DFT results

- BiSe (P63/mmc): PBE+D3(BJ) formation energy per atom -0.18 eV per atom [observed: BiSe (P-3m1): formation enthalpy = -46.1 kJ/mol (298.15 K)]
- TiCo6Ge3Si3 (P6mm): PET-OMat-S (machine-learned potential) incompressibility 184 GPa
- CuGd3GeS7 (P6_3, no. 173): PBE+U lattice parameter along the a axis 10.01 angstrom, cell length c 5.848 angstrom [observed: a = 9.943 Å (hexagonal)]
- TaTe4W, two-dimensional (2D) nanosheet: LDA density of states within about 0.2 eV of the Fermi energy 0.673 states/eV per atom
- cuprous bromide (CuBr), two-dimensional (2D) nanosheet, in the unit cell of CuI: PBEsol mean nearest-neighbor separation 2.418 angstrom, geometric thickness (center to center of the outermost atoms) 3.417 angstrom, Br-site bond length averaged over the 4 nearest neighbours 2.525 angstrom
- BaCaO6Zr2 (P4/mmm, no. 123): PBEsol mean atomic volume 14.2 Å³ per atom
- TaMoS3Se (P3m1), +3% biaxial strain in the (0001) plane: PBE+D3(BJ) mean atomic volume 19.6 Å³ per atom
- MoSSe (P6_3mc, no. 186): GW (G0W0@LDA) (remark: doubtful) computed E_gap 0.99 eV [observed: MoSSe (Janus 1H monolayer, P3m1): optical gap = 1.75 eV (monolayer, 77 K, photoluminescence)]
- rocksalt lithium chloride (Fm-3m, no. 225), +1.5% equibiaxial strain in (110): PBE (remark: doubtful) hole effective mass m_h* harmonically averaged over directions 1.163 m₀
- S3SeTaW, two-dimensional (2D) nanosheet: PBEsol density of states within about 0.2 eV of the Fermi energy 0.481 states/eV per atom
- B2 YRh (Pm-3m): PET-OMat-S (machine-learned potential) incompressibility 107 GPa
- Cu2FP (P-4m2, no. 115): PBEsol mean atomic volume 13.4 Å³ per atom
- C6GeSi7 (R3m, no. 160), at 6 gigapascals: GFN1-xTB (tight binding) computed E_gap 0.00 eV
- BiSb3Te6, two-dimensional (2D) nanosheet, both in-plane lattice constants changed by +1.5%: PBEsol+D3(BJ) (remark: doubtful) hole effective mass m_h* harmonically averaged over directions 0.552 m₀
- BiNaSTe (Pmm2, no. 25): PBE mean atomic volume 28.6 Å³ per atom
- CGeSi14 (P3m1, no. 156): PET-OMat-S (machine-learned potential) (remark: without LO-TO splitting) highest-frequency Γ mode without LO–TO splitting 708 1/cm
- CaO2Sr (R-3m, no. 166), +1.2% strain applied along the [0001] axis: r2SCAN hole effective mass m_h* harmonically averaged over directions 0.891 m₀, strain-induced change in total energy 1.163 meV atom⁻¹, applied uniaxial stress (σ > 0 for tension) 2.027 GPa
- delafossite AgLuO2 (R-3m, no. 166), at 1.5 gigapascals: r2SCAN mean atomic volume 15.5 Å³ per atom
- AlGa2InSe6 (R3, no. 146), +1.6% equibiaxial strain in (0001): PBEsol lattice parameter along the a axis 6.678 angstrom, cell length c 17.46 angstrom, mass density 5.577 g/cm³, mean nearest-neighbor separation 2.573 angstrom, shortest Se–X distance (X in the first shell) 2.551 angstrom, longest Se bond length in the first coordination shell 2.814 angstrom
- H2CoO2 (P-3m1), -1.6% biaxial strain in the (0001) plane: r2SCAN+rVV10 near-E_F spin polarization -100 %, largest on-site spin moment 2.703 μB, strain-induced change in total energy 1.905 meV atom⁻¹, average of the two in-plane principal stresses (tension taken as positive) -2.764 GPa
- Ga4TeSeS2, sheet: BLYP (remark: doubtful) conduction band minimum below the vacuum level 4.57 eV
- Al2LaO6Y (P-3m1, no. 164): PBEsol formation energy per atom -3.25 eV per atom
- B2 IrLu: PBEsol mean atomic volume 18.2 Å³ per atom [observed: volume = 18.46 Å³/atom (diffraction)]
- Al3N4Y (C2/m, no. 12): PET-OMat-S (machine-learned potential) mean atomic volume 10.4 Å³ per atom